First-principles data

Q: What does PET-OMat-S (machine-learned potential) give for LaCu₂Ga₂ in P4/nmm, no. 129?
A: The C44 is 18.72 GPa, the Hill-averaged Poisson ratio is 0.375, the longitudinal sound speed in the polycrystalline material is 3.946 km s⁻¹, the polycrystalline transverse sound velocity is 1.766 km s⁻¹ and the Debye temperature ΘD from the average sound velocity is 223.8 K.

Task: estimate the MACE-MPA-0 (machine-learned potential) result for K₂FeSe₂O₆ in R3̄m, no. 166.
Answer: C44 8.14 GPa, Hill-averaged Poisson ratio 0.356, longitudinal sound speed in the polycrystalline material 4.436 km s⁻¹, polycrystalline transverse sound velocity 2.096 km s⁻¹ and Debye temperature ΘD from the average sound velocity 277.2 K

Q: What does MACE-MPA-0 (machine-learned potential) give for Ce₂MnIr₄As₃ in P4̄m2, no. 115 (remark: not the ground state)?
A: The C44 is 48.06 GPa, the Hill-averaged Poisson ratio is 0.377, the longitudinal sound speed in the polycrystalline material is 4.269 km s⁻¹, the polycrystalline transverse sound velocity is 1.896 km s⁻¹ and the Debye temperature ΘD from the average sound velocity is 242.7 K.

Task: estimate the MACE-MPA-0 (machine-learned potential) result for Mn₆Al₂O in P3̄m1, no. 164.
Answer: C44 34.41 GPa, Hill-averaged Poisson ratio 0.319, longitudinal sound speed in the polycrystalline material 4.565 km s⁻¹, polycrystalline transverse sound velocity 2.352 km s⁻¹ and Debye temperature ΘD from the average sound velocity 314.7 K

Task: estimate the PET-OMat-S+D3(BJ) (machine-learned potential) result for As₂S₂Se in R3̄m, no. 166.
Answer: C44 16.52 GPa and Hill-averaged Poisson ratio 0.268

Task: estimate the SevenNet-0 (machine-learned potential) result for Zn5SeTe4 in I-4.
Answer: C44 20.33 GPa, Hill-averaged Poisson ratio 0.346, longitudinal sound speed in the polycrystalline material 3.427 km s⁻¹, polycrystalline transverse sound velocity 1.664 km s⁻¹ and Debye temperature ΘD from the average sound velocity 182.6 K

Q: What does PET-OMat-S (machine-learned potential) give for Fe₅Pb in P3̄m1, no. 164?
A: The C44 is 47.50 GPa, the Hill-averaged Poisson ratio is 0.331, the longitudinal sound speed in the polycrystalline material is 4.096 km s⁻¹, the polycrystalline transverse sound velocity is 2.057 km s⁻¹ and the Debye temperature ΘD from the average sound velocity is 287.1 K.

Q: What does MACE-MPA-0 (machine-learned potential) give for NaBa₃Ta₂O₉ in P3̄m1, no. 164?
A: The C44 is 32.78 GPa, the Hill-averaged Poisson ratio is 0.308, the longitudinal sound speed in the polycrystalline material is 4.763 km s⁻¹, the polycrystalline transverse sound velocity is 2.507 km s⁻¹ and the Debye temperature ΘD from the average sound velocity is 337.7 K.

Task: estimate the SevenNet-l3i5 (machine-learned potential) result for NbMn₈Ni₃ in P3m1, no. 156.
Answer: C44 71.72 GPa, Hill-averaged Poisson ratio 0.365, longitudinal sound speed in the polycrystalline material 6.542 km s⁻¹, polycrystalline transverse sound velocity 3.012 km s⁻¹ and Debye temperature ΘD from the average sound velocity 445.7 K

Q: What does PET-OMAD-S (machine-learned potential) give for HfW₂N in P4/nmm, no. 129?
A: The C44 is 132.5 GPa, the Hill-averaged Poisson ratio is 0.284, the longitudinal sound speed in the polycrystalline material is 5.195 km s⁻¹, the polycrystalline transverse sound velocity is 2.854 km s⁻¹ and the Debye temperature ΘD from the average sound velocity is 396.2 K.

Task: estimate the PET-OMat-S (machine-learned potential) result for CuLi8 in I4/mmm.
Answer: C44 11.72 GPa, Hill-averaged Poisson ratio 0.313, longitudinal sound speed in the polycrystalline material 4.676 km s⁻¹, polycrystalline transverse sound velocity 2.439 km s⁻¹ and Debye temperature ΘD from the average sound velocity 312.9 K

Q: What does SevenNet-l3i5 (machine-learned potential) give for La₂ScTe in R3̄m, no. 166?
A: The C44 is 23.14 GPa, the Hill-averaged Poisson ratio is 0.333, the longitudinal sound speed in the polycrystalline material is 3.155 km s⁻¹, the polycrystalline transverse sound velocity is 1.580 km s⁻¹ and the Debye temperature ΘD from the average sound velocity is 161.2 K.

Task: estimate the MACE-MPA-0 (machine-learned potential) result for LuCo₃CuC in P6/mmm, no. 191.
Answer: C44 62.65 GPa, Hill-averaged Poisson ratio 0.319, longitudinal sound speed in the polycrystalline material 4.930 km s⁻¹, polycrystalline transverse sound velocity 2.539 km s⁻¹ and Debye temperature ΘD from the average sound velocity 369.8 K

Q: What does PBEsol give for Y₃Rh₂Au in P4/mmm, no. 123?
A: The C44 is 36.43 GPa, the Hill-averaged Poisson ratio is 0.384, the longitudinal sound speed in the polycrystalline material is 4.031 km s⁻¹, the polycrystalline transverse sound velocity is 1.750 km s⁻¹ and the Debye temperature ΘD from the average sound velocity is 215.4 K.

Q: What does PET-OMat-S (machine-learned potential) give for Au₇Ni in I4/mmm, no. 139?
A: The C44 is 24.30 GPa, the Hill-averaged Poisson ratio is 0.448, the longitudinal sound speed in the polycrystalline material is 3.033 km s⁻¹, the polycrystalline transverse sound velocity is 0.933 km s⁻¹ and the Debye temperature ΘD from the average sound velocity is 122.9 K.

Q: What does MACE-MPA-0 (machine-learned potential) give for Sc4FeZn in P4/mmm?
A: The C44 is 32.64 GPa, the Hill-averaged Poisson ratio is 0.275, the longitudinal sound speed in the polycrystalline material is 4.776 km s⁻¹, the polycrystalline transverse sound velocity is 2.660 km s⁻¹ and the Debye temperature ΘD from the average sound velocity is 325.3 K.

Task: estimate the PET-OMat-S (machine-learned potential) result for V₃Co₂ in P4/mmm, no. 123.
Answer: C44 74.67 GPa, Hill-averaged Poisson ratio 0.359, longitudinal sound speed in the polycrystalline material 6.082 km s⁻¹, polycrystalline transverse sound velocity 2.856 km s⁻¹ and Debye temperature ΘD from the average sound velocity 413.7 K

Task: estimate the PET-OMat-S (machine-learned potential) result for IrRhNi₄Al₆ in I4mm, no. 107.
Answer: C44 116.8 GPa, Hill-averaged Poisson ratio 0.344, longitudinal sound speed in the polycrystalline material 5.775 km s⁻¹, polycrystalline transverse sound velocity 2.816 km s⁻¹ and Debye temperature ΘD from the average sound velocity 404.0 K

Task: estimate the PET-OMAD-S (machine-learned potential) result for La₅Y₃Sb₈ in R3̄m, no. 166.
Answer: C44 40.39 GPa, Hill-averaged Poisson ratio 0.351, longitudinal sound speed in the polycrystalline material 3.513 km s⁻¹, polycrystalline transverse sound velocity 1.681 km s⁻¹ and Debye temperature ΘD from the average sound velocity 177.3 K

Task: estimate the PET-OMat-S (machine-learned potential) result for Rb₂Sc₂Bi₂S in I4/mmm, no. 139.
Answer: C44 6.54 GPa, Hill-averaged Poisson ratio 0.241, longitudinal sound speed in the polycrystalline material 2.943 km s⁻¹, polycrystalline transverse sound velocity 1.720 km s⁻¹ and Debye temperature ΘD from the average sound velocity 175.2 K

Q: What does WC give for LiZrRhSi in F-43m?
A: The C44 is 98.07 GPa, the Hill-averaged Poisson ratio is 0.292, the longitudinal sound speed in the polycrystalline material is 6.189 km s⁻¹, the polycrystalline transverse sound velocity is 3.354 km s⁻¹ and the Debye temperature ΘD from the average sound velocity is 457.6 K.

Task: estimate the PET-OMat-S (machine-learned potential) result for UAsTe in P4/nmm.
Answer: C44 40.16 GPa, Hill-averaged Poisson ratio 0.286, longitudinal sound speed in the polycrystalline material 3.416 km s⁻¹, polycrystalline transverse sound velocity 1.871 km s⁻¹ and Debye temperature ΘD from the average sound velocity 211.7 K

Q: What does PET-OMat-S (machine-learned potential) give for TiW3Co8 in P3m1?
A: The C44 is 76.91 GPa, the Hill-averaged Poisson ratio is 0.298, the longitudinal sound speed in the polycrystalline material is 5.359 km s⁻¹, the polycrystalline transverse sound velocity is 2.876 km s⁻¹ and the Debye temperature ΘD from the average sound velocity is 417.0 K.

Task: estimate the EAM (force field) result for Co₅Pd₄Ni in P3m1, no. 156.
Answer: C44 48.30 GPa, Hill-averaged Poisson ratio 0.354, longitudinal sound speed in the polycrystalline material 4.949 km s⁻¹, polycrystalline transverse sound velocity 2.355 km s⁻¹ and Debye temperature ΘD from the average sound velocity 337.1 K

Task: estimate the r²SCAN+D3(BJ) result for CO₂ in Pa3̄, no. 205.
Answer: C44 7.07 GPa and Hill-averaged Poisson ratio 0.284
In the lab, it shows a Poisson's ratio of 0.26 (80 K).

Q: What does rVV10 give for HfMoSe₄ in P3̄m1, no. 164?
A: The C44 is 16.10 GPa and the Hill-averaged Poisson ratio is 0.228.

Q: What does MACE-MPA-0 (machine-learned potential) give for Fe2Co3Al in P-3m1?
A: The C44 is 91.41 GPa, the Hill-averaged Poisson ratio is 0.288, the longitudinal sound speed in the polycrystalline material is 6.880 km s⁻¹, the polycrystalline transverse sound velocity is 3.751 km s⁻¹ and the Debye temperature ΘD from the average sound velocity is 549.0 K.

Task: estimate the PET-OMat-S (machine-learned potential) result for Sr₆SbP₅ in P31m, no. 157.
Answer: C44 20.70 GPa, Hill-averaged Poisson ratio 0.273, longitudinal sound speed in the polycrystalline material 4.360 km s⁻¹, polycrystalline transverse sound velocity 2.435 km s⁻¹ and Debye temperature ΘD from the average sound velocity 259.0 K

Q: What does PET-MAD-S 1.6 (machine-learned potential) give for In3Ga3Sb2As4 in P3m1?
A: The C44 is 23.27 GPa, the Hill-averaged Poisson ratio is 0.278, the hardness (Vickers, empirical estimate) is 4.119 GPa, the longitudinal sound speed in the polycrystalline material is 4.025 km s⁻¹, the polycrystalline transverse sound velocity is 2.231 km s⁻¹ and the Debye temperature ΘD from the average sound velocity is 244.6 K.

Q: What does MACE-MPA-0 (machine-learned potential) give for OsNi₁₂Ga₃ in P4/mmm, no. 123?
A: The C44 is 115.7 GPa, the Hill-averaged Poisson ratio is 0.305, the longitudinal sound speed in the polycrystalline material is 5.509 km s⁻¹, the polycrystalline transverse sound velocity is 2.918 km s⁻¹ and the Debye temperature ΘD from the average sound velocity is 429.6 K.

Q: What does SevenNet-l3i5 (machine-learned potential) give for Mn3CoPtNi in P4mm?
A: The C44 is 82.04 GPa, the Hill-averaged Poisson ratio is 0.324, the longitudinal sound speed in the polycrystalline material is 4.540 km s⁻¹, the polycrystalline transverse sound velocity is 2.316 km s⁻¹ and the Debye temperature ΘD from the average sound velocity is 327.2 K.

Q: What does EAM (force field) give for Ni5Pt3 in I-4m2?
A: The C44 is 88.32 GPa, the Hill-averaged Poisson ratio is 0.368, the longitudinal sound speed in the polycrystalline material is 4.337 km s⁻¹, the polycrystalline transverse sound velocity is 1.983 km s⁻¹ and the Debye temperature ΘD from the average sound velocity is 290.5 K.